Calculated properties

At the LDA level, a film with its surfaces parallel to the (101) planes of CaFe$_{2}$P$_{2}$ (around 7 Å in thickness) (remark: doubtful) shows a DOS near E$_{F}$ (about ±0.2 eV) of 1.103 states/eV per atom. At the MACE-MPA-0 (machine-learned potential) level, the (010) surface of MgCd$_{2}$ZnTe$_{4}$ (Cm) (film 11.5 angstroms in thickness) shows a surface formation energy of 0.19 J/m². According to WC, a neutral Co-on-V antisite in VMoCo2Si2 (P-4m2) (24-atom cell, from the pure elements) (remark: doubtful: it includes the strain energy of another functional's geometry) has an E$_{f}$ of 0.90 eV. According to PBE+D3(BJ), I substituting for Se (site 7 of 7) in W2Mo2SSe7 (Cm) (1 in 14) has a unit cell dimension a of 26.36 Å, a b-axis lattice constant of 3.269 Å, a lattice parameter c of 5.660 Å, an average distance from the dopant site to its 3 nearest neighbors of 2.759 Å and a ΔV/V (per-atom volumes) of 1.610 %. At the PBEsol level, the (100) surface of Sr2HfSnO6 (I4/m) (8.7 Å film) shows a calculated lowest direct band-gap energy E$_{dir}$ of 2.379 eV. According to PBEsol, cesium hexaiodostannate (Fm$\bar{3}$m) has a heat of formation of -1.15 eV atom⁻¹. At the SevenNet-l3i5 (machine-learned potential) level, a neutral Mo-on-Ta antisite (next to 2 Mo and 6 Ta) in TaMo (R-3m) (32-atom cell, Ta-rich) shows an E$_{f}$ of 0.09 eV. According to PBE, the (010) surface of PtPdGeSi (P2$_{1}$/m) (film 5.4 angstroms in thickness) has a DOS near E$_{F}$ (about ±0.2 eV) of 0.450 states/eV per atom. According to PBE, V$_{Co}^{0}$ in FeSi-type cobalt monosilicide (Si-rich case, periodic cell with 32 atoms) (remark: doubtful: it includes the strain energy of another functional's geometry) has an E$_{f}$ of 0.24 eV. At the PBE level, the (001) surface of yttrium niobate (P2/c) (film 5.3 angstroms in thickness) shows a calculated E$_{gap}$ of 4.13 eV. Measurements on bulk YNbO4 (C2/c) find a band gap of 4.1 eV (powder, absorption edge and luminescence excitation). According to PBE+D3(BJ), a neutral Se vacancy (site 2 of 2) in Pt3S2Se4 (P-3m1) (36-atom cell) has a mean outward displacement of first-shell atoms from the defect site of -0.024 Å and a maximum host-atom displacement of 0.071 Å. At the PBEsol level, K$_{Ba}$ in EuGe2-type barium disilicide (sublattice concentration 1/9) shows a DOS near E$_{F}$ (about ±0.4 eV) of 0.351 states/eV per atom. At the PBE level, a film with its surfaces parallel to the (10$\bar{1}$0) planes of ordered Ta$_{0.5}$Nb$_{0.5}$C (t ≈ 8 Å, outermost C atoms replaced with Si) shows a DOS near E$_{F}$ (about ±0.2 eV) of 0.742 states/eV per atom. According to PBEsol, a film with its surfaces parallel to the (110) planes of copper (t ≈ 8 Å, outermost Cu atoms replaced with Pd) has an average nearest-neighbor distance ⟨d$_{NN}$⟩ of 2.521 Å, a vertical distance between the top and bottom atoms of 6.441 Å and a substituent–host NN distance in the slab of 2.568 Å. At the PBE level, TiNbSi$_{4}$ (Amm2) shows an average volume per atom of 14.7 Å^3/atom. According to PBEsol, As$_{Zn}^{0}$ in KZnAs (P6$_{3}$/mmc) (24-atom cell, μ$_{i}$ = μ$_{i}$(pure element)) has an E$_{f}$ of 1.32 eV. According to PBE+D3(BJ), a nanosheet of NbWS$_{4}$ (Cm) (2 ML) has a vacuum work function of 5.90 eV. According to rev-vdW-DF2, the (110) surface of Hf$_{2}$CN (P4/mmm) (film 4.5 angstroms in thickness) has a vacuum work function of 2.83 eV. At the PBE level, BiCu (P63/mmc) (remark: doubtful) shows a DOS near E$_{F}$ (about ±0.4 eV) of 0.436 states/eV per atom. According to PBEsol, the (100) surface of TiVO$_{4}$ (P$\bar{4}$2$_{1}$m) (film 9.1 angstroms in thickness) (remark: doubtful) has a vacuum work function of 5.58 eV. According to r2SCAN, the (010) surface of zinc orthostannate (Pbam) (film 14.6 angstroms in thickness) has a surface formation energy of 0.63 J/m². According to r2SCAN, the (110) surface of rutile-type rhodium dioxide (film 9.5 angstroms in thickness) has a surface formation energy of 1.49 J/m². At the PBEsol level, the (010) surface of W$_{3}$GeSi$_{5}$ (Fmm2) (film 6.8 angstroms in thickness) shows a vacuum work function of 4.42 eV. At the mBJ level, N$_{O}$ in zinc(II) oxide (Imm2) (biaxial ε$_{∥}$ = -4.5% on (110), 12.5% N) shows a maximum local spin moment of 0.495 Bohr magnetons.